Computed values

Task: estimate the r²SCAN+rVV10 result for BaAs₄O₆Te (P6/mmm).
Answer: volume 16.8 Å³/atom

Task: estimate the GGA-PBE result for ZrVGe (P4/nmm).
Answer: volume 17.0 Å³/atom

Q: What does r²SCAN+rVV10 give for mercury(II) metavanadate (C2/m)?
A: The volume is 12.0 Å³/atom.
Experiment gives HgV2O6 (Pbca) a volume of 11.69 Å³/atom (293 K, diffraction).

Q: What does r²SCAN+rVV10 give for KSrSb (Pnma)?
A: The volume is 39.2 Å³/atom.

Q: What does r²SCAN+rVV10 give for ThHCl (R3̄m)?
A: The volume is 19.7 Å³/atom.

Task: estimate the r²SCAN+rVV10 result for Cs3BN2 (I4/mmm).
Answer: volume 25.5 Å³/atom

Task: estimate the r²SCAN result for Y₂Pd₂Cd (P4/mbm).
Answer: volume 21.9 Å³/atom

Q: What does r²SCAN give for Ti3IrGa5H (P-6) (no spin)?
A: The volume is 14.2 Å³/atom.

Task: estimate the r²SCAN result for NdRh2Si2 (I4/mmm).
Answer: volume 16.9 Å³/atom
Experiment gives it a volume of 16.59 Å³/atom (diffraction).

Q: What does r²SCAN+rVV10 give for ZnWS₄ (I4̄)?
A: The volume is 23.8 Å³/atom.

Task: estimate the HSE06+D3 result for SnGeO₃ (P3̄1c).
Answer: volume 14.2 Å³/atom

Q: What does r²SCAN give for SrCaZnF6 (Cmcm)?
A: The volume is 14.0 Å³/atom.

Task: estimate the r²SCAN+rVV10 result for AgPaTe₃ (Cmcm).
Answer: volume 29.1 Å³/atom

Q: What does r²SCAN give for TbIrSi3 (I4mm)?
A: The volume is 17.1 Å³/atom.

Task: estimate the r²SCAN result for HoPaAl4 (P6/mmm).
Answer: volume 20.6 Å³/atom

Q: What does r²SCAN give for U₂SiAs (C2/m)?
A: The volume is 23.8 Å³/atom.